Fe₂CoPd [P4/mmm], -3% biaxial strain in the (001) plane
functional: r²SCAN
density of states N(E) averaged over approximately EF ± 0.2 eV: 0.454 states/eV per atom
mean Fermi velocity ⟨vF⟩: 5.066 10⁵ m/s
spin polarization near the Fermi level: -45.79 %
largest single-site spin moment (m_max): 3.142 μ_B

VWCrN₃ [P3m1]
functional: LDA (VWN)
density of states N(E) averaged over approximately EF ± 0.2 eV: 0.633 states/eV per atom

Hf₂CN [R3̄m], +3% biaxial strain in the (11-20) plane
functional: GGA-PBEsol
density of states N(E) averaged over approximately EF ± 0.2 eV: 0.240 states/eV per atom
mean Fermi velocity ⟨vF⟩: 8.650 10⁵ m/s
E_strain: 36.49 meV per atom
average in-plane normal stress (+ tensile, − compressive): 15.93 GPa

In2TeS [R-3m], at 1.5 GPa
functional: PBEsol+D3(BJ)
density of states N(E) averaged over approximately EF ± 0.2 eV: 0.455 states/eV per atom
mean Fermi velocity ⟨vF⟩: 7.729 10⁵ m/s

ordered Ta₀.₂₅Nb₀.₇₅P [P3m1]
functional: TPSS
remark: doubtful
density of states N(E) averaged over approximately EF ± 0.2 eV: 0.396 states/eV per atom

Tc₂Al [I4/mmm], -1.5% uniaxial strain along [001]
functional: RPBE
density of states N(E) averaged over approximately EF ± 0.2 eV: 0.547 states/eV per atom
mean Fermi velocity ⟨vF⟩: 4.371 10⁵ m/s

fcc cobalt metal
functional: LDA (VWN)
density of states N(E) averaged over approximately EF ± 0.2 eV: 1.207 states/eV per atom
mean Fermi velocity ⟨vF⟩: 3.593 10⁵ m/s
spin polarization near the Fermi level: -73.55 %
largest single-site spin moment (m_max): 1.657 μ_B
lab value: Co (cubic close-packed (fcc), nanocrystalline, Fm-3m): ordered moment 1.8 μB (film, 21.6 nm, for Co, 300 K, SQUID magnetometry)

Ta3NbRu4 [I4/mmm], at 16 GPa
functional: GGA-PBE
density of states N(E) averaged over approximately EF ± 0.2 eV: 0.843 states/eV per atom

InC [P63mc]
functional: GGA-PBEsol
density of states N(E) averaged over approximately EF ± 0.2 eV: 0.649 states/eV per atom
mean Fermi velocity ⟨vF⟩: 4.987 10⁵ m/s

A15 Mo₃Al [Pm3̄n], +2.4% biaxial strain in the (001) plane
functional: revTPSS
density of states N(E) averaged over approximately EF ± 0.2 eV: 0.467 states/eV per atom

B2 CoGa [Pm-3m]
functional: RPBE
density of states N(E) averaged over approximately EF ± 0.2 eV: 0.643 states/eV per atom
mean Fermi velocity ⟨vF⟩: 2.576 10⁵ m/s

NbWS₂Te₂ [P3m1], +0.5% uniaxial strain along [1-100]
functional: PBE+D3(BJ)
density of states N(E) averaged over approximately EF ± 0.2 eV: 0.639 states/eV per atom
E_strain: 0.231 meV per atom
uniaxial stress (+ tensile, − compressive): 0.715 GPa

Hf₂W₃N₅ [I4/mmm]
functional: GGA-PBE
remark: doubtful
density of states N(E) averaged over approximately EF ± 0.2 eV: 0.406 states/eV per atom

InBN₂ [P6̄m2]
functional: rev-vdW-DF2
density of states N(E) averaged over approximately EF ± 0.2 eV: 0.117 states/eV per atom

CaPd₂PAs [P4mm], on the lattice of SrPd2PAs
functional: GGA-PBE
density of states N(E) averaged over approximately EF ± 0.2 eV: 0.402 states/eV per atom

ZrTa₂NbN₄ [Cmmm]
functional: WC
density of states N(E) averaged over approximately EF ± 0.2 eV: 0.385 states/eV per atom

NbMo [Cmm2], -0.5% biaxial strain in the (001) plane
functional: LAK
density of states N(E) averaged over approximately EF ± 0.2 eV: 0.659 states/eV per atom

ordered Sn₀.₂₅Si₀.₂₅Ge₀.₅ [R3̄m], +2.25% biaxial strain in the (0001) plane
functional: TPSS
density of states N(E) averaged over approximately EF ± 0.2 eV: 0.143 states/eV per atom

RuIrSi₄ [P4/mmm]
functional: GGA-PBE
density of states N(E) averaged over approximately EF ± 0.2 eV: 0.564 states/eV per atom

CsCl-type ScCd
functional: AM05
density of states N(E) averaged over approximately EF ± 0.2 eV: 1.110 states/eV per atom
mean Fermi velocity ⟨vF⟩: 3.122 10⁵ m/s

ordered Mg₀.₅Zn₀.₅O [P4/mmm]
functional: GGA-PBEsol
density of states N(E) averaged over approximately EF ± 0.2 eV: 0.045 states/eV per atom

SrBaRu₂O₆ [Fm3̄m], at 8 GPa
functional: r²SCAN
remark: doubtful
density of states N(E) averaged over approximately EF ± 0.2 eV: 0.267 states/eV per atom

LiTi₃Se₆ [P3̄m1], on the lattice of LiTi3S6
functional: DFT-LDA
density of states N(E) averaged over approximately EF ± 0.2 eV: 0.395 states/eV per atom

NiCu5Al2 [R-3m], -3% biaxial strain in the (11-20) plane
functional: WC
density of states N(E) averaged over approximately EF ± 0.2 eV: 0.301 states/eV per atom
E_strain: 24.23 meV per atom
average in-plane normal stress (+ tensile, − compressive): -11.61 GPa